Calculated properties

With HSE06 with spin-orbit coupling, we obtain for HfZr2Cl6 (Cm) a difference between the direct and fundamental band gaps (HSE06+SOC) of 0.38 eV and a decrease in the HSE06 bandgap on including SOC of 0.05 eV.

With hybrid DFT (HSE06), we obtain for CaAc2HfS6 (P21/c) a theoretical minimum direct band gap of 3.14 eV.

With hybrid DFT (HSE06), we obtain for PN2H (R3) a theoretical bandgap of 6.85 eV.

Calculations on CsHg2 (Imma) with DFT (PBEsol) yield an average volume per atom of 35.4 Å^3/atom.

With DFT (PBE), we obtain for PtThTe (P4/nmm) a formation energy from the elements of -1.18 eV atom⁻¹.

With hybrid DFT (HSE06), we obtain for Ca5As3H (P63/mcm) (treated as non-magnetic) a theoretical bandgap of 1.10 eV.

With DD-r2SCANH with spin-orbit coupling, we obtain for tin tungstate (Pnna) a lowest direct band-to-band transition energy minus band gap in DD-r2SCANH of 0.02 eV.

Calculations on KRu2As2 (I4/mmm) with DFT (PBEsol) yield an Allen–Dynes logarithmic average frequency of 12.8 meV and a λ⟨ω²⟩ of 98 meV².

Calculations on Ca4SbBr5 (Immm) with r2SCAN+rVV10 yield a volumetric mass density of 3.64 g cm⁻³ and an E_coh per atom of 3.92 eV atom⁻¹.

With hybrid DFT (HSE06), we obtain for KMgBi (P4/nmm) a theoretical minimum direct band gap of 1.00 eV. Experiment gives KMgBi (P4/nmm) a band gap of 0.02 eV (single crystal, 5.2 K, scanning tunnelling spectroscopy).

With DFT (r2SCAN), we obtain for kesterite Ag2ZnGeS4 (I-4) a DOS effective mass of electrons mde of 0.19 m₀, an effective electron mass mn* in the direction of lowest mass of 0.19 m₀, an effective electron mass mn* in the direction of largest mass of 0.20 m₀, an energy separation to the next conduction band at the CBM of 1.57 eV, a hole DOS mass of 1.56 m₀ and a mh* along the lightest direction of 0.90 m₀.

Calculations on LiNbO3-type zinc metatitanate with DFT (r2SCAN) yield a static relative permittivity of 33.6. In the lab, ZnTiO3 (R-3) shows a static permittivity of 21 (ceramic, at microwave frequency).